Computed values

| formula | symmetry | system | experiment | functional | remark | result |
|---|---|---|---|---|---|---|
| La4PtSe3 | Cmmm | +0.5% uniaxial strain along [010] | - | r2SCAN | - | longest distance from Se to its first shell of neighbours 3.155 Å; mean transverse strain -0.096 % |
| cubic Y4Ir7Pb6 | Im-3m | - | - | HSE06 | - | computed band gap 0.0 eV |
| trigonal PtHfMoS6 | P3m1 | - | - | rev-vdW-DF2 | - | density of states within about 0.2 eV of the Fermi level 0.189 states/eV per atom |
| trigonal Al7InP8 | P-3m1 | - | - | LDA | - | reflectance at 589 nm 56.01 %; refractive index at 589 nm 5.019; extinction coefficient at 589 nm 3.067; refractive index at 193 nm 0.949; extinction coefficient at 193 nm 2.973 |
| Ta2CSeTe | P3m1 | - | - | vdW-DF-cx | - | computed band gap 0.0 eV |
| orthorhombic Rh2CuNiAl2 | Fmm2 | - | - | PET-OMat-S (machine-learned potential) | - | volume 16 Å³/atom |
| cubic IrAu7 | Fm-3m | - | - | HSE06 | - | density of states within about 0.2 eV of the Fermi level 0.393 states/eV per atom |
| FeGaIn | Pmmm | on the lattice of FeGaAl | - | PBEsol | - | net moment 0.0 μB/atom |
| VMoB2 | Amm2 | - | - | PBEsol | - | energy of formation -0.8 eV/atom |
| tetragonal Hf5Co4Ge | P4/mmm | - | - | r2SCAN | doubtful | net moment 0.4 μB/atom |
| cubic Ta7Ir | Im-3m | - | - | HSE06 | - | bulk modulus 225 GPa |
| Er2CF2 | P-3m1 | - | - | HSE06 | - | net moment 1.2 μB/atom |
| hexagonal niobium(IV) sulfide | P-6m2 | P = 4 GPa | NbS2 (P63/mmc) at ambient pressure: band gap = 0 eV (a metal, no gap) | r²SCAN+D3(BJ) | - | computed band gap 0.0 eV |
| rhombohedral Cd4ZnO5 | R3m | P = 2 GPa | - | r2SCAN | - | volume 15 Å³/atom |
| rhombohedral BaMnS2O8 | R-3 | - | - | r2SCAN | doubtful | hole mass (harmonic mean over directions) 3.758 m_e |
| monoclinic K2GeBr3Cl2I | Cm | - | - | PBEsol | - | energy of formation -1.2 eV/atom |
| rhombohedral HgMg4Se2Te3 | R3m | +0.8% strain applied along the [11-20] axis | - | r2SCAN | - | volume 31 Å³/atom |
| EuNi | Cmcm | on the lattice of EuPd | - | PBEsol | - | net moment 3.5 μB/atom |
| tetragonal BaZnPb2 | I4/mmm | +1% strain applied along the [110] axis | - | r2SCAN | - | density of states within about 0.2 eV of the Fermi level 0.470 states/eV per atom; energy relative to the unstrained cell 0.163 meV/atom; uniaxial stress, positive in tension 0.427 GPa |
| orthorhombic Cr3Zn | Cmmm | fixed Cr3Cu cell | - | MS-PBEl | - | density of states within about 0.2 eV of the Fermi level 0.549 states/eV per atom; mean Fermi velocity 4.033 10⁵ m/s |
| Na2MnSnO4 | P2/m | spins alternating (100) planes | - | PBEsol | - | net moment 0.0 μB/atom |
| trigonal Pb2Sn4Se5Te | P3m1 | - | - | HSE06 | doubtful: it includes the strain energy of another functional's geometry | energy of formation -0.4 eV/atom |
| tetragonal CoPdCu4Zn6 | I4/mmm | - | - | PET-OMat-S (machine-learned potential) | - | volume 13 Å³/atom |
| trigonal Cd4HgZnSe6 | P3m1 | - | - | SG4 | - | shear modulus (Hill average) 14.75 GPa; Young's modulus (Hill average) 40.45 GPa; elastic constant C11 71.56 GPa; elastic constant C12 44.03 GPa; elastic constant C13 38.54 GPa |